Calculated properties

Compound	Symmetry	Case	Functional	Remark	Result	experiment
MgInTe2I	#10	-	PET-MAD-S 1.6 (machine-learned potential)	without LO-TO splitting	highest phonon wavenumber at q = 0 (without LO–TO splitting) 269 cm^-1	-
CoNiRh4S8	F-43m	-	PBE	-	density of states within about 0.4 eV of the Fermi energy 0.614 states/eV per atom; spin polarization around the Fermi energy -0.55 %; highest spin magnetic moment among all atomic sites 0.857 Bohr magnetons	-
RuFe3Si4	#146	+0.5% (0001) biaxial strain	PBEsol	without LO-TO splitting	highest phonon wavenumber at q = 0 (without LO–TO splitting) 476 cm^-1	-
BaPbTiSnO6	#131	-	GLLB-SC	-	calculated VBM–CBM gap 4.48 eV	-
Nb4P2O	P-6m2	-	PBEsol	-	density of states within about 0.2 eV of the Fermi energy 0.471 states/eV per atom	-
MgScGaSnN4	#6	+3.6% (100) biaxial strain, out-of-plane dimension fixed	PET-OMAD-S (machine-learned potential)	-	elastic strain energy 32.57 meV atom⁻¹; average in-plane stress (σxx + σyy)/2 (tensile > 0) 10.07 GPa	-
Ta6GaPb	Pm-3	-	SCAN	doubtful: it includes the strain energy of another functional's geometry	formation enthalpy 0.05 eV per atom	-
LuTaO4	P21/c	-	PBE	-	calculated min. direct gap 3.782 eV	-
LuYTa2O8	#5	-	PBE	-	formation enthalpy -3.23 eV per atom	-
HgMg7S6Se2	#8	-	SevenNet-l3i5+D3(BJ) (machine-learned potential)	-	softest optical mode frequency at q = 0 (negative if unstable) 26.64 cm^-1	-
Mg2CdZnSe4	#6	uniaxial strain ∥ [100]: -1%	revPBE	-	V/N 27.4 Å³/atom	-
L12 Pt3Cd	-	-	PBE	-	formation enthalpy -0.16 eV per atom	-
Ni3Cd3S4	#6	-	PET-OMat-S (machine-learned potential)	without LO-TO splitting	highest phonon wavenumber at q = 0 (without LO–TO splitting) 405 cm^-1	-
wurtzite AlN	#186	+1% (0001) biaxial strain	PBEsol	-	εs 8.8	unstrained AlN (2H, P63mc): static permittivity 8.5
RbCrF5	#1	-	PBE+U	-	highest spin magnetic moment among all atomic sites 2.020 Bohr magnetons	-
CdCuS2	#160	-	PBE	-	mass density 4.624 g/cm^3; ⟨dNN⟩ 2.357 Å; unit-cell edge length a 3.903 Å; c lattice constant 19.61 Å; average of the 4 shortest interatomic distances from the Cu site 2.323 Å	-
YGa2	#191	uniaxial strain ∥ [0001]: -1.5%	MACE-MPA-0 (machine-learned potential)	-	softest optical mode frequency at q = 0 (negative if unstable) 42.83 cm^-1	-
L12-ordered Cu3Ag	-	-1% (001) biaxial strain	EAM (force field)	-	V/N 13.2 Å³/atom	-
face-centered cubic Ir	-	+0.75% (111) biaxial strain	MEAM (force field)	-	V/N 14.3 Å³/atom	unstrained Ir (Fm-3m): volume 14.15 Å³/atom (diffraction)
BaSrTi2O6	#99	-	PBE+U	-	V/N 12.8 Å³/atom	-
Li3Cd	#225	-	SCAN	-	V/N 18.0 Å³/atom	-
Pb5Ge11	#156	+3% (0001) biaxial strain	PET-OMat-S (machine-learned potential)	-	V/N 31.2 Å³/atom	-
Cu5In	Pmm2	-	LDA	-	V/N 12.7 Å³/atom	-
GaAl2As3	#44	at a pressure of 1.5 GPa	PBEsol	-	εs 12.5	-
ordered GaTe0.5Se0.5	#156	-	PBE+D3(BJ)	-	mh* (harmonic average over directions) 0.128 mₑ	-
Zr2CoCu	#6	-	EAM (force field)	doubtful: it relaxed to a cell whose proportions differ from the given one's by over 8%	V/N 16.2 Å³/atom	-
rhombohedral Bi2Se3	#166	-	RPBE	-	calculated VBM–CBM gap 0.20 eV	band gap 0.27 eV (tetradymite, 298 K)
ScGaAl2As4	#139	-	LDA	-	density of states within about 0.2 eV of the Fermi energy 0.409 states/eV per atom	-
SbB3P4	#160	at a pressure of 3 GPa	BLYP	-	density of states within about 0.2 eV of the Fermi energy 0.130 states/eV per atom	-
GaBAsSb	#25	under uniaxial strain of +3% in the [100] direction, other dimensions fixed	AM05	-	calculated VBM–CBM gap 0.00 eV	-
Ag5CuIn2	Pmm2	+3% uniaxial strain along [010], other dimensions held	PET-OMAD-S (machine-learned potential)	-	elastic strain energy 5.251 meV atom⁻¹; uniaxial tensile stress (negative in compression) 3.197 GPa	-
LiMnO2	P2/c	+1.5% shear strain between [001] and [010]	PBE	doubtful: the differences between the cells may be largely numerical noise or rounding	mh* (harmonic average over directions) 0.857 mₑ	-